1. ordered Ga0.2Al0.8As(010) (Cm), t_film = 8.0 Å: DFT (r2SCAN) electron affinity 4.09 eV
2. WSeTe (R3m), isolated sheet, N = 3 layers: MACE-MPA-0+D3(BJ) (machine-learned potential) cleaving energy 0.69 J m-2
3. ordered AlP0.5As0.5 (Cm), substitutional Zn on the Al site (ZnAl) (next to 1 As and 3 P), biaxially strained by -3.6% in the (11-20) plane ({110} in cubic notation), substituted fraction 1/18: DFT (PBEsol) ΔE_sub 1.26 eV
4. In6SbAs2P3 (P31m): DFT (PBE) bulk modulus B 50 GPa
5. orthorhombic CaCl2 (Pnnm): LAK (remark: doubtful: it includes the strain energy of another functional's geometry) E_f -2.81 eV atom⁻¹ [experimental value: formation enthalpy -2.748 eV/atom (quoted from a thermochemical compilation)]
6. Pb6SeS2Te3 (Cm): DFT (PBEsol) E_f -0.44 eV atom⁻¹
7. Hg2AsI (R3m), (11-20) surface, 4.5 Å film: DFT (LDA) VBM depth below vacuum 5.74 eV
8. rock salt ScN: DFT (PBE) cell volume per atom 11.5 Å^3/atom [experimental value: volume 10.94 Å³/atom (diffraction)]
9. La2AuZn (P4/mmm): DFT (PBE) elastic stiffness c13 41.85 GPa, elastic stiffness c33 70.29 GPa, elastic stiffness c44 24.06 GPa, isotropic Poisson ratio (VRH) 0.328, vL (polycrystal) 3.146 km s⁻¹, transverse wave speed cT in a polycrystalline solid 1.592 km s⁻¹
10. CdSnPAs (R3m), neutral vacant Cd site (VCd), 28-atom supercell, referenced to the pure elements: DFT (LDA) (remark: doubtful: it includes the strain energy of another functional's geometry) formation enthalpy 1.58 eV
11. SrFe2As2(101) (I4/mmm), t_film = 7.5 Å: DFT (PBE) (remark: doubtful) E_surf 1.16 J m-2
12. Li2CuAlAs2 (R3m): PW91 N(E) within ~0.2 eV of EF 0.059 states/eV per atom